Calculated properties

Compound; Symmetry; System; Theory; Remark; Result; observed
UCo3; R-3m; -; r²SCAN; -; "maximum atomic magnetic moment μ_max 2.13 μ_B; spontaneous magnetization 0.29 T; modulus of the electron spin polarization P(EF) 49 %"; -
Heusler Ru2NbGa (1 1 0) surface; Fm-3m; -; the study of adsorption in HSE06+D4 (starting from r2SCAN's structures); -; energy of adsorption of CO from the D4-corrected HSE06 hybrid functional -2.58 eV; -
PbGa2Te2Se2; Cccm; -; HSEsol; -; calculated bandgap 1.8 eV; -
ZrRhSb; F-43m; -; r²SCAN; -; high-frequency dielectric constant ε∞ (r2SCAN) 15.03; -
In3AsTe2; Immm; -; r²SCAN; -; total magnetic moment per atom 0.0 μB per atom; -
Hf2AlN MAX phase; -; -; revTPSS; -; calculated bandgap 0.0 eV; -
Fe5Al2Si; I4/mmm; -; r²SCAN; -; bulk elastic modulus 153 GPa; -
La8Ti8NbSb7O48 (0001) surface; P312; -; r²SCAN; -; γ_surf 1.2 J m-2; -
BaIr2O6; R3; -; r²SCAN; with most of the surface rearranged; "elongation of the Wulff shape 1.14; Wulff shape flatness 1; dominant facet family's share of the equilibrium crystal shape (ECS) area 36 %; area-weighted mean surface energy from the Wulff construction 0.91 J m-2; formation energy ΔEf for a 5 nm crystallite -1.274 eV atom⁻¹; degree of sphericity of the equilibrium crystal habit 0.95"; -
PbZr2O2 (1 0 3) surface; I4/mmm; -; r²SCAN; -; γ_surf 0.9 J m-2; -
Sc5Si4; Pnma; -; r²SCAN; the magnetic order is undecided; total magnetic moment per atom 0.1 μB per atom; -
PdBe3Cd4Sn8P16; I-4; -; r²SCAN; -; "ρ 4.60 g/cc; E_hull (compound itself excluded from the hull) 75 meV/atom; atomisation energy per atom 3.30 eV atom⁻¹; total density of states (TDOS) at EF 0.23 per eV per atom"; -
Ba12SrAu7; R-3; -; r²SCAN; -; atomic volume 48 Å^3/atom; -
ThMo2Ge2C (0 0 1) surface; P4/mmm; -; r2SCAN+rVV10; -; γ_surf 1.7 J m-2; -
ZnGaSbTe; R3m; -; a fit to the RPA's screening (on r2SCAN's bands); -; inverse range of the dielectric screening 1.16 Å⁻¹; -
Zr15TiO32; P1; -; r2SCAN0; -; total magnetic moment per atom 0.0 μB per atom; -
Zn2Ge3O8; P4_332; -; r²SCAN; -; atomic volume 11 Å^3/atom; volume 10.65 Å³/atom (diffraction)
Nb4AlC2; Cmcm; -; r²SCAN; -; "elongation of the Wulff shape 1.01; Wulff shape flatness 1.065; dominant facet family's share of the equilibrium crystal shape (ECS) area 41 %; area-weighted mean surface energy from the Wulff construction 2.39 J m-2; formation energy ΔEf for a 5 nm crystallite -0.278 eV atom⁻¹; degree of sphericity of the equilibrium crystal habit 0.92"; -
MnIr2; Cm; -; r²SCAN; -; lowest antisite pair formation energy 0.21 eV; -
Bi3InTe6 (0 1 0) surface; Cm; -; r2SCAN+rVV10; -; γ_surf 0.5 J m-2; -
Mg3Rh4Al; P4/mmm; -; r²SCAN; -; total magnetic moment per atom 0.0 μB per atom; -
NdGaTe2 (0 0 1) surface; Pmc2_1; -; r2SCAN+rVV10; -; γ_surf 0.6 J m-2; -
La3AgGeSe7; P6_3; -; HSE; -; enthalpy of formation -1.6 eV atom⁻¹; -
Mn2Fe3Al3; Cm; -; r²SCAN; -; atomic volume 13 Å^3/atom; -
wolframite-type MgMoO4; P2/c; nickel substitutional on magnesium; the study of a defect in HSE06 (in r2SCAN's lattice); -; "donor level below the CBM (HSE06) 3.40 eV; HSE06 defect acceptor level above the VBM 3.86 eV"; -
BaAu5; P6/mmm; compare: mixture; RPBE; -; "volume V from the Hammer–Hansen–Nørskov functional (RPBE) 23.66 Å^3/atom; RPBE enthalpy of formation ΔHf at 0 K -0.463 eV atom⁻¹"; volume 21.23 Å³/atom (diffraction)
La2Ni2Sn; Immm; -; r²SCAN; -; enthalpy of formation -0.5 eV atom⁻¹; -
LaPdIn2 (0 2 1) surface; Cmcm; -; r²SCAN; -; work function 3.4 eV; -
PbLu2O2; I4/mmm; (105) surface; r²SCAN; -; work function 3.6 eV; -
Cr3B4; Immm; -; r²SCAN; -; atomic volume 8 Å^3/atom; volume 8.20 Å³/atom (diffraction)
Ba2MgBr6; P21/c; (10-2) surface; r2SCAN+rVV10; -; "CO adsorption energy with the functional used in this calculation -0.392 eV; CO bond distance in the adsorbed state 1.122 Å"; -
calcio-olivine (Ca2SiO4); -; -; HSE; -; calculated smallest direct band-gap energy Eg,dir 6.10 eV; -